[DFT (r2SCAN)] hexagonal TlPtLaH2 (P63/mmc): theoretical E_gap = 0.0 eV
[r2SCAN+rVV10] L12 NbZn3 (Pm-3m): magnetization M = 0.0 μ_B/atom
[DFT (r2SCAN)] Zr3CdN (Pm-3m), (111) surface: workfunction = 4.3 eV
[r2SCAN+rVV10] tetragonal MnHg4Te4Se (I-4): maximum local magnetic moment = 4.32 μ_B, spontaneous magnetization = 0.00 T, energy of the lowest non-ferromagnetic order relative to the ferromagnetic state = -15 meV per magnetic atom
[r2SCAN+rVV10] orthorhombic V3TaC2 (Imma), (0 3 1)-oriented surface: workfunction = 4.3 eV
[the study of adsorption in HSE06 (starting from r2SCAN+rVV10's structures)] monoclinic SnBa2S4 (P21/c), (1 1 0)-oriented surface: HSE06 adsorption energy of H = 0.78 eV
[DFT (r2SCAN)] perovskite-type VCdO3 (remark: the magnetic order is undecided): maximum local magnetic moment = 0.83 μ_B, spontaneous magnetization = 0.22 T, unsigned degree of spin polarisation at EF = 100 %, energy of the lowest non-ferromagnetic order relative to the ferromagnetic state = 2 meV per magnetic atom
[DFT (r2SCAN)] monoclinic magnesium tungsten oxide (C2/m): average volume per atom = 13 A^3/atom; vs experimental value: MgWO4 (P2/c): volume 11.00 Å³/atom (diffraction)
[r2SCAN0] triclinic Ba7Sr8VO32 (P1): average volume per atom = 15 A^3/atom
[r2SCAN+rVV10] cubic beryllia (Pm-3n): electron DOS mass = 0.53 m0, hole density-of-states effective mass = 7.34 m0, minimum CB to CB+1 separation ΔE_min around the CBM = 2.25 eV, effective electron mass mn* in the direction of lowest mass = 0.54 m0, electron effective mass in the heaviest direction = 0.54 m0, splitting between the spin-up and spin-down conduction band minima = 0.00 eV
[DFT (r2SCAN)] ZrPd (Cmcm): E_form = -0.7 eV atom⁻¹; vs experimental value: ZrPd (Cm): formation enthalpy -122.6 kJ/mol (high-temperature mixing calorimetry at 1400 K)
[HSE06, as a correction to r2SCAN+rVV10] tetragonal PdAg2F4 (I4/mmm), (1 0 1)-oriented surface: HSE06-calculated ionization energy (IE) = 7.37 eV, E_vac − EC (HSE06) = 4.09 eV